First-principles data

When BaGa2PbO6 [R-3] is calculated with vdW-DF2, the cell volume per atom is 17 Å^3/atom. When Ga5Al3Se7S [P3m1] is calculated with HSE06+D3, the cell volume per atom is 25 Å^3/atom. When Sc2Nb2Fe2SiGe3 [Cm] (-1.5% biaxial strain in the (100) plane) is calculated with PET-MAD-S 1.6 (machine-learned potential), the cell volume per atom is 16 Å^3/atom. When Hf2Co2Pt [P4/mbm] is calculated with HSE06, the cell volume per atom is 16 Å^3/atom. When GdScO3 [P63/mmc] is calculated with MACE-MPA-0 (machine-learned potential), the cell volume per atom is 14 Å^3/atom. In the lab, GdScO3 (Pnma) shows a volume of 12.47 Å³/atom (diffraction). When Cu2CdHfSe4 [I-42m] (+0.5% uniaxial strain along [001]) is calculated with HSE06, the cell volume per atom is 25 Å^3/atom. When ordered In0.875Ga0.125Sb [P-4m2] (-1.6% uniaxial strain along [110]) is calculated with LDA, the cell volume per atom is 33 Å^3/atom. When Cs3KRb2O6 [Imm2] (+1.2% biaxial strain in the (001) plane) is calculated with HSE06, the cell volume per atom is 25 Å^3/atom.